Simulation summary

compound & symmetry & case & method & remark & calculated E$_{gap}$ [eV] & observed \\
\hline
HfZr$_2$Pt$_3$Sn$_3$ & Amm2 & - & LDA & - & 0.0 & - \\
Si2S3O & C2 & - & GAM & - & 3.7 & - \\
CdPSeS$_2$ & C2/m & - & LMBJ & - & 2.7 & - \\
Rb$_2$MnI$_4$ & I4/mmm & -0.75% (001) biaxial strain & r²SCAN+rVV10 & - & 2.8 & - \\
Ga$_2$AlB$_3$N$_2$P$_4$ & Cm & -0.75% (001) biaxial strain & HSE06 & - & 1.0 & - \\
NaSr$_2$LaSe$_4$ & P2/m & same cell size and shape as NaSr$_2$LaS$_4$ & HSE06 & - & 2.1 & - \\
NbSe2Br2 & P-1 & - & DD-PBE0 & - & 2.0 & - \\
AuInSn$_2$ & P4mm & - & PBEsol & - & 0.0 & - \\
Ta2Ga & I4/mmm & - & HSE06 & - & 0.0 & - \\
Ba2CoAuN & P4/mmm & at 1.5 GPa & PBEsol & - & 0.0 & - \\
Ba$_2$N$_2$Br & C2/c & ε_[100] = -2.4%, uniaxial & PBEsol & - & 0.0 & - \\
La$_2$AlInO$_6$ & P2$_1$/c & - & HSE06 & - & 5.7 & - \\
Ga$_2$Al$_2$N$_3$As & Pmm2 & - & HSE06 & - & 0.0 & - \\
Ag$_3$Cu$_2$ & Fmmm & - & HSE06 & - & 0.0 & - \\
In$_4$S$_3$ & R$\bar{3}$m & - & HSE06 & - & 0.0 & - \\
K$_2$CdZrO$_4$ & I$\bar{4}$ & - & HSE06 & - & 4.2 & - \\
Mg$_6$HgSe$_3$Te$_4$ & R3m & - & HSE06 & - & 1.6 & - \\
CaLu$_2$SnO$_6$ & R3 & - & MGGAC & - & 4.2 & - \\
Mg$_2$Ga$_3$AlO$_8$ & R3m & - & r2SCAN & - & 4.0 & - \\
Sc$_4$Se$_3$SCl$_4$ & Fmm2 & - & rVV10 & - & 1.4 & - \\
LaAgCdSb$_2$ & P3m1 & at p = 1 GPa & MS2 & - & 0.2 & - \\
tetragonal BaTiO$_3$ & P4mm & -2.4% biaxial strain in (110), no Poisson relaxation & SOGGA & - & 1.8 & unstrained BaTiO3 (perovskite, P4mm): band gap 3.3 eV (approximate) \\
PbSi$_5$C$_6$ & P$\bar{4}$m2 & - & M11 & - & 6.4 & - \\
AuRhO$_2$ & R$\bar{3}$m & same cell size and shape as AuCoO$_2$ & HSE06 & - & 1.7 & - \\
BeSiSb$_2$ & I$\bar{4}$2d & - & HSE06 & - & 1.0 & - \\
Cd$_3$ZnS$_3$Te & P3m1 & -1.5% (0001) biaxial strain & PBEsol & - & 0.0 & - \\
Ir$_2$SnPb$_3$ & Pn$\bar{3}$m & - & HSE06 & - & 0.0 & - \\
LaCu$_2$BiO$_2$Te$_2$ & P4mm & - & LDA & doubtful: the gap is so narrow that the bands may be crossed or inverted & 0.1 & - \\
CuPN2 & I-42d & +0.75% uniaxial strain along [110] & HSE06 & - & 3.3 & - \\
MgZn$_3$O$_4$ & P$\bar{4}$3m & at p = 8 GPa & HSE06 & - & 3.1 & MgZn3O4 (alloy, P63mc): band gap 3.83 eV (film, optical absorption) \\
Mg$_2$CdZnTe$_4$ & Pmm2 & +2.25% [010]/[100] shear strain & GW (G0W0@HSE06) & - & 2.8 & - \\
SnO & Pmn2$_1$ & - & HISS & - & 2.4 & SnO (P4/nmm): band gap 0.7 eV (indirect, optical absorption) \\